First-principles data

Compound, Symmetry, Case, expt., Method, Result
YMg2Si2, P-3m1, (10-13) surface, -, r2SCAN, surface energy 0.89 J/m2
Ru15GeB24, No. 156, -, -, r2SCAN, calculated band gap 0.00 eV
NaTl3Se4, P4/mcc, -, -, r²SCAN+rVV10, volume 26.9 Å³/atom
ordered In0.5Al0.5P, No. 115, Zn_In, -, "the study of a defect (r²SCAN, against HSE06's band edges)", "defect's formation energy in mid-gap, under the growth that favours it 0.03 eV"
CdAlAsSe, Pca21, "(010) surface, against: water", -, "band alignment (HSE06, as a correction to r²SCAN+rVV10)", margin for making hydrogen at pH 7 by HSE06 0.64 eV; margin for making oxygen at pH 7 by HSE06 0.39 eV; limiting margin for splitting neutral water by HSE06 at the most stable face 0.39 eV
Lu2NiIn2Sn4, No. 65, "(1 3 0) surface, no spin", -, PBEsol, surface energy 0.97 J/m2
tantalum monoboride, No. 141, -, -, r2SCAN, magnetic moment 0.00 μB/atom
BaCuSeF, P4/nmm, -, "band gap = 3.0 eV (P4/nmm, 298 K, bulk, undoped), band gap = 3.0 eV (optical measurement)", HSE06, calculated least direct gap 2.55 eV; calculated band gap with spin-orbit coupling 2.47 eV
GdCd5, No. 65, -, -, r2SCAN, volume 23.1 Å³/atom
chalcopyrite-type zinc silicon phosphide, -, -, -, r2SCAN, volume 18.9 Å³/atom
HfTa2N, No. 129, (1 1 1) surface, -, r2SCAN, surface energy 2.43 J/m2
Au5GeO4, No. 14, (1 0 -2) surface, -, r2SCAN, surface energy 0.45 J/m2
orthorhombic beryllium silicon nitride, No. 33, -, "density = 3.24 g/cm³ (298 K, X-ray)", r2SCAN, density 3.24 g/cm³; cohesive energy 5.91 eV/atom
ordered Mg0.25Zn0.75O, No. 31, -, -, "HSE06 with spin-orbit coupling where it matters, over all directions", electron effective mass 0.30 m_e
ordered Mg0.2Cd0.8O, No. 156, -, -, r2SCAN, "electrons' distance to the next band at their edge 0.72 eV; holes' least distance to the next band, among the states near their edge 0.00 eV; hole mass in the lightest direction 1.48 mₑ; distance from the holes' edge to the other spin's 0.00 eV; holes' distance to the next band at their edge 0.00 eV"
YTaPt6, No. 123, F_i, -, r2SCAN, binding energy of one added F atom 0.27 eV; volume that one added F atom takes up 15.9 Å³; change of the cell's net moment with one F atom added 0.00 μB